DFT-PBEsol gives K2NiCl4 [P4/mmm, tetragonal] a lowest optical-branch frequency at the BZ center (negative for an imaginary mode) of 82.05 cm^-1.

PBE+D3(BJ) gives InBNP [P3m1, trigonal] an E_form of 0.38 eV per atom.

DFT-PBE predicts that NaLaZr2O6 [Pmma, orthorhombic] (Pmma site ordering, fraction of unlike pairs = 67%) has an E_form of -3.21 eV per atom.

DFT-PBEsol predicts that Zn2HfSiO6 [R3, rhombohedral] has an electron effective mass of 0.36 mₑ.

DFT-PBE predicts that CaSrTi2O6 [Amm2, orthorhombic] has a hole effective mass (harmonic mean over directions) of 1.252 mₑ.

DFT-PBE predicts that In2ScAlO6 [Cm, monoclinic] (-1% uniaxial strain parallel to [100]) has a d_max from Al to its first coordination shell of 2.232 Å and a ⟨ε⊥⟩ of 0.426 %.

DFT-PBE gives CdHg2Te3 [C2, monoclinic] (+3% uniaxial strain parallel to [100]) a d_max from Te to its first coordination shell of 2.976 Å and a ⟨ε⊥⟩ of -1.285 %.

PET-OMat-S (machine-learned potential) gives CuHf [Pm-3m, cubic] a speed of sound (longitudinal, polycrystalline) of 3.700 km/s, a polycrystalline transverse sound velocity of 1.566 km/s and an elastic Debye temperature θD of 205.3 K.

PBE+U predicts that Gd3Ag2Al7 [R-3m] has a maximum site-projected spin moment of 7.020 μB.

DFT-PBEsol predicts that ScYLu2O6 [R32] has a mass per unit volume of 7.287 g cm⁻³, an average nearest-neighbor distance of 2.076 Å, a cell length a of 5.682 Å, a c of 14.18 Å and an average distance from the Sc site to its 3 nearest neighbors of 1.992 Å.

DFT-PBE predicts that TaNiP [Pnma, orthorhombic] has a cell length a of 6.118 Å, a unit cell dimension b of 3.576 Å and a c of 7.114 Å.

PET-OMat-S (machine-learned potential) gives YPtGa [P-62m, hexagonal] a bulk modulus B of 104 GPa.

DFT-PBEsol predicts that ScPt3B [Pm-3m, cubic] (lattice parameters set to ScRh3B values) (remark: doubtful: the average over energy may be far from the value at the Fermi level itself, and can even change the other way) has an electronic density of states near the Fermi level (within about 0.2 eV) of 0.625 states/eV per atom.

DFT-PBE predicts that Ag2CuAl2 [Immm, orthorhombic] has a d_max from Al to its first coordination shell of 2.982 Å.

HSE06@PBE gives HfSn2SiO8 [Cmm2, orthorhombic] (-2.25% uniaxial strain parallel to [010]) a calculated electronic band gap of 3.86 eV.

PBE0 predicts that Ca5Ga2As6 [Pbam, orthorhombic] (biaxial ε∥ = -2.4%, (100) plane) has a calculated direct band gap of 1.463 eV.

DFT-r2SCAN predicts that ordered Si0.125Ge0.875 [P-43m, cubic] (biaxial ε∥ = -1%, (110) plane) has a mean atomic volume of 22.2 A^3/atom.

TASK gives SrCaSn2O6 [Imm2, orthorhombic] an electron effective mass of 0.38 mₑ.

DFT-PBE predicts that Al (aluminum) (-1% uniaxial strain parallel to [111]) has a calculated electronic band gap of 0.00 eV. In the lab, unstrained Al (Fm-3m) shows a band gap of 0 eV (a metal, no gap).

revTPSS predicts that Rh (rhodium) has an electronic density of states near the Fermi level (within about 0.2 eV) of 1.290 states/eV per atom, a mean carrier speed at the Fermi energy of 6.155 10⁵ m/s, a GH of 179.1 GPa, a Young's modulus (Voigt–Reuss–Hill average) of 447.8 GPa, a second-order elastic constant C11 of 474.5 GPa and a second-order elastic constant C12 of 210.9 GPa. Measurements on it find a shear modulus of 153 GPa, a Young's modulus of 386.4 GPa (fcc), a C11 of 412.6 GPa (single crystal, 300 K) and a C12 of 194 GPa (fcc, 300 K).

GW (G₀W₀@PBE) predicts that calcite-type scandium borate [R-3c, rhombohedral] (shear strain of +3.6% between the [0001] and [1-100] directions) has a calculated electronic band gap of 6.92 eV.

DFT-PBEsol predicts that ordered Ge0.3Si0.7 [Imm2, orthorhombic] (+1.6% (001) biaxial strain, out-of-plane dimension fixed) has an average in-plane stress (tensile positive) of 3.021 GPa.

PET-OMat-S (machine-learned potential) gives Zr3CN [R3c, rhombohedral] a GH of 96.40 GPa, a Young's modulus (Voigt–Reuss–Hill average) of 244.6 GPa, a second-order elastic constant C11 of 302.7 GPa, a second-order elastic constant C12 of 114.1 GPa, a second-order elastic constant C13 of 108.4 GPa and a second-order elastic constant C33 of 319.4 GPa.

DFT-r2SCAN gives Sn2CdZnO4 [P4/mmm, tetragonal] a lowest optical-branch frequency at the BZ center (negative for an imaginary mode) of -363.2 cm^-1.

DFT-r2SCAN gives Lu4Ti3O12 [R-3, rhombohedral] a cell length a of 5.381 Å, a c of 25.31 Å, a mass per unit volume of 8.127 g cm⁻³, an average nearest-neighbor distance of 1.994 Å, a shortest O–X distance (X in the first shell) of 1.924 Å and a d_max from O to its first coordination shell of 2.202 Å.

DFT (LDA) gives C [Fmmm] (+1.5% shear strain between [010] and [001]) an E_strain of -0.028 meV atom⁻¹ and a shear stress component of -0.065 GPa.

PBE+D3(BJ) gives NbSnS4 [C2/m, monoclinic] (biaxial ε∥ = +2.4%, (100) plane) a d_max from S to its first coordination shell of 2.672 Å and a (100) out-of-plane strain of -2.087 %.

GLLB-SC gives NaYS2 [R-3m] an electron effective mass of 0.59 mₑ.

SCAN gives Rb2PbPBr [Cmmm, orthorhombic] an E_form of -0.71 eV per atom.

GFN1-xTB (tight binding) gives SnPbSi6 [P-42m, tetragonal] a GH of 28.62 GPa, a Young's modulus (Voigt–Reuss–Hill average) of 75.88 GPa, a second-order elastic constant C11 of 99.42 GPa, a second-order elastic constant C12 of 57.83 GPa, a second-order elastic constant C13 of 58.07 GPa and a second-order elastic constant C33 of 106.2 GPa.

DFT-PBEsol gives a sheet of CoPS3 a maximum site-projected spin moment of 0.130 μB.

DFT-PBEsol predicts that alpha-germanium nitride (-0.75% uniaxial strain parallel to [1-100]) has a ⟨ε⊥⟩ of 0.201 %.